DFT results

At the r2SCAN level, Ru2Al3 (space group I4/mmm, tetragonal) (-0.5% biaxial strain in the (001) plane) shows a unit-cell parameter a of 3.062 Å, a c of 14.32 Å, a calculated density of 7.001 g cm⁻³, a mean distance to the closest neighbouring atom of 2.533 Å, a minimum first-shell distance around Ru of 2.505 Å and a maximum first-shell bond length around ruthenium of 3.062 Å. At the r2SCAN level, ScBN2 (space group C2/m, monoclinic) (+2% uniaxial strain along [100]) shows a unit-cell parameter a of 11.37 Å, a lattice parameter b of 2.695 Å, a c of 5.430 Å, a calculated density of 3.725 g cm⁻³, a mean distance to the closest neighbouring atom of 1.659 Å and a minimum first-shell distance around N of 1.420 Å. At the PBEsol level, Si4C3Ge (space group Pm, monoclinic) shows a unit-cell parameter a of 5.408 Å, a lattice parameter b of 3.191 Å, a c of 5.785 Å, a calculated density of 3.676 g cm⁻³, a mean distance to the closest neighbouring atom of 1.951 Å and a lattice angle β of the conventional cell of 90.32 degrees. At the rVV10 level, MnNb2S4Se2 (space group P3m1, trigonal) (no spin) shows a unit-cell parameter a of 3.351 Å, a c of 18.77 Å, a calculated density of 4.794 g cm⁻³ and a mean distance to the closest neighbouring atom of 2.480 Å. At the r2SCAN level, NiIn5 (space group I4/mcm) (-1.5% biaxial strain in the (001) plane) shows a unit-cell parameter a of 6.916 Å, a c of 11.02 Å, a calculated density of 7.971 g cm⁻³, a mean distance to the closest neighbouring atom of 2.829 Å, a minimum first-shell distance around Ni of 2.756 Å and a maximum first-shell bond length around nickel of 2.866 Å. At the rVV10 level, TaSnS2Se2 (space group P-3m1, trigonal) shows a unit-cell parameter a of 3.647 Å, a c of 12.08 Å, a calculated density of 6.229 g cm⁻³ and a mean distance to the closest neighbouring atom of 2.627 Å. According to PBEsol, Sc4STe5 (space group C2/m, monoclinic) has a unit-cell parameter a of 17.27 Å, a lattice parameter b of 3.899 Å, a c of 7.993 Å, a calculated density of 5.369 g cm⁻³, a mean distance to the closest neighbouring atom of 2.768 Å and a lattice angle β of the conventional cell of 102.4 degrees. At the r2SCAN level, TiCu2Al (space group P63/mmc, hexagonal) shows a unit-cell parameter a of 4.108 Å, a c of 7.596 Å, a calculated density of 6.041 g cm⁻³ and a mean distance to the closest neighbouring atom of 2.485 Å. When BN (rhombohedral, R3m) at ambient pressure is measured, a = 2.504, c = 10.01 Å (hexagonal axes) and the density is 2.25 g/cm³. According to r²SCAN+rVV10, r-BN (space group R3m) (at 3 GPa) has a unit-cell parameter a of 2.494 Å, a c of 9.216 Å, a calculated density of 2.490 g cm⁻³, a mean distance to the closest neighbouring atom of 1.440 Å, a minimum first-shell distance around B of 1.440 Å and a maximum first-shell bond length around boron of 1.440 Å. At the PBEsol level, YMn3Ga9 (space group C2/m, monoclinic) (+3% uniaxial strain along [001]) shows a unit-cell parameter a of 5.072 Å, a lattice parameter b of 12.32 Å, a c of 6.820 Å, a calculated density of 7.419 g cm⁻³, a mean distance to the closest neighbouring atom of 2.562 Å and a minimum first-shell distance around Mn of 2.482 Å. In experiments on unstrained CsAuBr3 (tetragonal distorted perovskite, I4/mmm), a = 7.787 Å (single crystal, 298 K, single-crystal X-ray diffraction). At the r2SCAN level, tetragonal CsAuBr3 perovskite (-1.6% biaxial strain in the (001) plane) shows a unit-cell parameter a of 7.671 Å, a c of 11.53 Å, a calculated density of 5.575 g cm⁻³, a mean distance to the closest neighbouring atom of 2.753 Å, a minimum first-shell distance around Au of 2.457 Å and a maximum first-shell bond length around gold of 2.487 Å. At the r2SCAN level, InAl6P7 (space group R3m, rhombohedral) shows a unit-cell parameter a of 3.910 Å, a c of 67.16 Å, a calculated density of 2.764 g cm⁻³ and a mean distance to the closest neighbouring atom of 2.376 Å. At the r2SCAN level, HfZrTi6Mn4 (space group I4/mmm, tetragonal) (at 20 GPa) shows a unit-cell parameter a of 4.127 Å, a c of 19.27 Å, a calculated density of 7.862 g cm⁻³, a mean distance to the closest neighbouring atom of 2.534 Å, a minimum first-shell distance around Mn of 2.442 Å and a maximum first-shell bond length around manganese of 2.534 Å. According to PBEsol, CoNi5Cu4 (space group P4/mmm, tetragonal) has a unit-cell parameter a of 2.470 Å, a c of 17.57 Å, a calculated density of 9.402 g cm⁻³, a mean distance to the closest neighbouring atom of 2.456 Å, a minimum first-shell distance around Ni of 2.424 Å and a maximum first-shell bond length around nickel of 2.508 Å. When Mo2As3 (C2/m) is measured, b = 3.235, c = 9.643 Å (quoted from ICSD 43184, on the paper's own axes). At the r2SCAN level, Mo2As3 (space group C2/m) (+2% uniaxial strain along [001]) shows a unit-cell parameter a of 13.62 Å, a lattice parameter b of 3.231 Å, a c of 9.858 Å, a calculated density of 7.856 g cm⁻³, a mean distance to the closest neighbouring atom of 2.514 Å and a minimum first-shell distance around As of 2.482 Å. According to HSE06+D3, C7H4Br2O (space group P21/m, monoclinic) (-1.5% biaxial strain in the (010) plane) has a unit-cell parameter a of 4.027 Å, a lattice parameter b of 15.00 Å, a c of 6.050 Å, a calculated density of 2.400 g cm⁻³, a mean distance to the closest neighbouring atom of 1.259 Å and a minimum first-shell distance around H of 1.083 Å. According to r²SCAN+D3(BJ), ZrTaSnS6 (space group Cm, monoclinic) (-1% biaxial strain in the (001) plane) has a unit-cell parameter a of 13.14 Å, a lattice parameter b of 3.522 Å, a c of 8.672 Å, a calculated density of 4.973 g cm⁻³, a mean distance to the closest neighbouring atom of 2.493 Å and a minimum first-shell distance around Sn of 2.547 Å. At the r2SCAN level, AgAu5In4Sb4 (space group P-1, triclinic) shows a unit-cell parameter a of 6.862 Å, a lattice parameter b of 6.873 Å, a c of 8.238 Å, a calculated density of 10.02 g cm⁻³, a mean distance to the closest neighbouring atom of 2.751 Å and a minimum first-shell distance around In of 2.770 Å. According to r2SCAN, InAl7As7P (space group Cm, monoclinic) (-1.5% biaxial strain in the (100) plane) has a unit-cell parameter a of 13.48 Å, a lattice parameter b of 3.969 Å, a c of 13.75 Å, a calculated density of 3.936 g cm⁻³, a mean distance to the closest neighbouring atom of 2.426 Å and a minimum first-shell distance around P of 2.362 Å. At the HSE06 level, Cu2GaAlS4 (space group Fmm2, orthorhombic) shows a unit-cell parameter a of 7.432 Å, a lattice parameter b of 7.428 Å, a c of 10.85 Å, a calculated density of 3.905 g cm⁻³ and a mean distance to the closest neighbouring atom of 2.286 Å. According to r2SCAN, V2Cr2C3 (space group C2/m, monoclinic) (+1% biaxial strain in the (001) plane) has a unit-cell parameter a of 9.732 Å, a lattice parameter b of 2.925 Å, a c of 5.009 Å, a calculated density of 5.815 g cm⁻³, a mean distance to the closest neighbouring atom of 1.969 Å and a minimum first-shell distance around C of 1.947 Å. At the r²SCAN+D3(BJ) level, Ti2PtSe6 (space group C2/m) (at 6 GPa) shows a unit-cell parameter a of 15.06 Å, a lattice parameter b of 3.522 Å, a c of 7.030 Å, a calculated density of 7.094 g cm⁻³, a mean distance to the closest neighbouring atom of 2.502 Å and a minimum first-shell distance around Se of 2.494 Å. At the r2SCAN level, Hg4ZnSeTe4 (space group I-4m2) (-1% biaxial strain in the (001) plane) shows a unit-cell parameter a of 4.484 Å, a c of 32.50 Å, a calculated density of 7.406 g cm⁻³, a mean distance to the closest neighbouring atom of 2.742 Å, a minimum first-shell distance around Te of 2.671 Å and a maximum first-shell bond length around tellurium of 2.833 Å. At the r2SCAN level, Y3O2 (space group R-3m, rhombohedral) shows a unit-cell parameter a of 3.496 Å, a c of 25.48 Å, a calculated density of 5.518 g cm⁻³ and a mean distance to the closest neighbouring atom of 2.441 Å.